Simulation summary

formula  symmetry  case  functional  remark  result  experiment
triclinic ScSbSe₂Te  P1, No. 1  -  HLE16  -  computed widest gap near the Fermi level 1.126 eV; computed gap between filled and empty levels 1.126 eV  -
rhombohedral Ba₂La₂ZnW₂O₁₂  R3̄, No. 148  -  AM05  -  computed widest gap near the Fermi level 3.254 eV; computed gap between filled and empty levels 3.254 eV  band gap 3.75 eV (powder, diffuse reflectance)
karrooite (magnesium dititanate)  -  silicon dopant on an oxygen site (Si_O) (next to 2 Mg and 2 Ti), 1 in 30  DFT-PBEsol  -  computed widest gap near the Fermi level 2.022 eV; computed gap between filled and empty levels 0.223 eV  undoped MgTi2O5 (Cmcm): band gap 3.6 eV (298 K)
orthorhombic aluminium tetraoxycarbide  Cmc2₁, No. 36  molybdenum dopant on an aluminum site (Mo_Al) (site 1 of 3), 1 in 24  M06-SX  -  computed widest gap near the Fermi level 2.671 eV; computed gap between filled and empty levels 1.935 eV; net spin moment of the cell 1 μB; largest spin moment on one atom 0.746 μB  -
monoclinic Pb₄Sn₃S₅Se₂  Cm, No. 8  neutral lead-on-tin antisite (Pb_Sn) (site 3 of 3), 42-atom cell  hybrid DFT (HSE06)  -  computed widest gap near the Fermi level 0.319 eV; computed gap between filled and empty levels 0.319 eV  -
Li2TiF6  P-31m  -  TASK  -  computed widest gap near the Fermi level 5.785 eV; computed gap between filled and empty levels 5.785 eV  -
rhombohedral La₂ScAlO₆  R3, No. 146  neutral aluminum self-interstitial (Alᵢ), 30-atom cell  PBE0  doubtful: the moment doesn't fit the electron count, so bands are partly filled on this k-mesh  computed widest gap near the Fermi level 2.160 eV; computed gap between filled and empty levels 0.000 eV; net spin moment of the cell 0.778 μB; largest spin moment on one atom 0.212 μB  -
triclinic ordered BaSe₁.₅S₀.₅  P1, No. 1  arsenic dopant on a selenium site (As_Se) (site 2 of 3), 1 in 18  WC  -  computed widest gap near the Fermi level 0.275 eV; computed gap between filled and empty levels 0.275 eV  -